How well do first-principles methods describe dimorphite (As4S3)?

Density: calculated: r2SCAN meta-GGA 3.28 g/cm³; HSE06+D3 3.263 g/cm³; r2SCAN+D4 3.49 g/cm³; r2SCAN+rVV10 3.57 g/cm³ | experiment: 3.51 g/cm³ (dimorphite I)
Volume: calculated: rVV10 26.29 Å³/atom; SCAN 28.2 Å³/atom; BEEF-vdW 34.08 Å³/atom; optB88-vdW 26.78 Å³/atom; r2SCAN+D3(BJ) 26.35 Å³/atom; vdW-DF-cx 25.3 Å³/atom; DFT-LDA 23.34 Å³/atom; vdW-DF2 30.86 Å³/atom; DFT (PBEsol) 25.65 Å³/atom; r2SCAN meta-GGA 29.19 Å³/atom; DFT (PBE) 34.54 Å³/atom; OFR2 26.78 Å³/atom; r2SCAN0 29.47 Å³/atom; PBE+D3 24.73 Å³/atom | experiment: 26.08 Å³/atom (diffraction); 26.28 Å³/atom (diffraction)
Bulk modulus: calculated: r2SCAN+D4 10 GPa; DFT-LDA 15 GPa; OFR2, Reuss's bound, as under hydrostatic pressure 9.68 GPa; SCAN 7.17 GPa; vdW-DF3-opt2 11.8 GPa; r2SCAN+D3 10.9 GPa; BEEF-vdW 3.97 GPa; r2SCANh 5.81 GPa; r2SCAN0 5.39 GPa; DFT (PBEsol) 7.6 GPa; MS2 4.54 GPa; HSE06+D3 13.4 GPa; PBE+D3 12.2 GPa; r2SCAN meta-GGA 5.9 GPa | experiment: 17 GPa (dimorphite, isothermal, static compression)